| Formula | Symmetry | expt. | Functional | Volume [Å³/atom] |
|---|---|---|---|---|
| La2Mn3Cu9P7 | P-6 | volume = 14.97 Å³/atom (173 K, diffraction) | DFT (r2SCAN) | 14.8 |
| Y2AsBr2 | P63/mmc | - | vdW-DF3-opt2 | 27.9 |
| La3Sb5Te12 | R3m | - | optB86b-vdW | 34.6 |
| LiCaAlBi2 | P2/m | - | hybrid DFT (HSE06) | 27.8 |
| Hf2NbHgB4 | R-3m | - | DFT (r2SCAN) | 12.4 |
| olivine-type Ca2GeS4 | - | - | r2SCAN+rVV10 | 25.0 |
| AuGaO2 | R-3m | - | hybrid DFT (HSE06) | 12.0 |
| ZrNb7 | P4/mmm | - | DFT (r2SCAN) | 18.6 |
| TmAgSn | F-43m | - | r2SCAN+rVV10 | 24.0 |
| perovskite MnSnO3 | Pnma | MnSnO3 (R-3): volume = 12.02 Å³/atom (diffraction) | r2SCAN+U | 11.5 |
| FePd2Cu | P4/mmm | - | DFT (r2SCAN) | 13.5 |
| V3C2H | R-3m | - | DFT (PBEsol) | 8.4 |
| ZnAl4 | R-3m | - | DFT (r2SCAN) | 15.7 |
| Zn3BeSi2O8 | R3 | - | DFT (r2SCAN) | 11.4 |
| Ca2(O2)Cl2 | P-3m1 | - | r2SCAN+rVV10 | 19.9 |
| NbAs2 | C2/m | volume = 18.01 Å³/atom (295 K, diffraction) | DFT (r2SCAN) | 18.2 |
| Ag3AuGa4Te8 | P1 | - | r2SCAN+rVV10 | 30.0 |
| Po2Te3 | P3121 | - | r2SCAN+rVV10 | 35.4 |
| Nb4VO5 | P4/mmm | - | DFT (PBEsol) | 11.8 |
| KLa2Ga3Ge5As4O2 | P21/m | - | hybrid DFT (HSE06) | 22.8 |
| KMo3S3 | P63/m | - | DFT (r2SCAN) | 21.4 |
| PbCuCrS3 | Pnma | - | r2SCAN+rVV10 | 18.7 |
| LiBe2BO4 | Pc | - | r2SCANh | 6.9 |
| ScZrPd6 | P4/mmm | - | DFT (r2SCAN) | 15.8 |
| L12 VNi3 | - | VNi3 (I4/mmm): volume = 11.31 Å³/atom (diffraction) | DFT (r2SCAN) | 11.0 |
| Cs2MgTiMo4O16 | P-1 | - | DFT (r2SCAN) | 18.8 |
| K2BaBeI4Br2 | Cmc21 | - | DFT (r2SCAN) | 41.1 |
| Cs3Fe4Co2As6 | Immm | - | DFT (r2SCAN) | 23.8 |
| HfTi2O6 | Pbcn | - | DFT (r2SCAN) | 10.5 |
| NaW3Te3 | C2/m | - | r2SCAN+rVV10 | 26.9 |
| Sn3SbTe2 | P-3m1 | - | r2SCAN+rVV10 | 30.4 |
| ZnMn2N3 | Immm | - | DFT (r2SCAN) | 9.2 |